Task: estimate the r²SCAN result for HfGeO4 (space group I41/amd).
Answer: atomic volume 11.6 Å^3/atom
Experimentally, HfGeO4 (I41/a) has a volume of 10.34 Å³/atom (diffraction).

Task: estimate the r²SCAN result for CmGa15As16 (space group I-43m).
Answer: atomic volume 23.5 Å^3/atom

Task: estimate the HSE result for TeO2 (space group Ia-3).
Answer: atomic volume 16.4 Å^3/atom
As measured, TeO2 (P41212) has a volume of 14.66 Å³/atom (diffraction).

Task: estimate the r²SCAN result for Sn4Mn4Nd3 (space group Immm).
Answer: atomic volume 23.8 Å^3/atom

Task: estimate the r²SCAN result for Ti4Ta3GaAlC6 (space group P2/m).
Answer: atomic volume 11.9 Å^3/atom

Q: What does r²SCAN give for Zr8PdAs3Te9 (space group R-3m)?
A: The atomic volume is 25.7 Å^3/atom.

Task: estimate the r²SCAN result for WSc6N8 (space group Fmm2).
Answer: atomic volume 11.8 Å^3/atom

Q: What does r²SCAN give for AlAuY2O5 (space group P-6m2)?
A: The atomic volume is 13.8 Å^3/atom.

Task: estimate the BEEF-vdW result for Ir2BeSi (space group Fm-3m).
Answer: atomic volume 12.1 Å^3/atom

Q: What does r²SCAN+rVV10 give for InTe (space group P2/m)?
A: The atomic volume is 36.4 Å^3/atom.
As measured, InTe (Fm-3m) has a volume of 29.22 Å³/atom (diffraction).

Q: What does LDA give for Sb7Te (space group P3m1)?
A: The atomic volume is 30.1 Å^3/atom.

Q: What does r²SCAN give for TlIrSm4 (space group F-43m)?
A: The atomic volume is 28.0 Å^3/atom.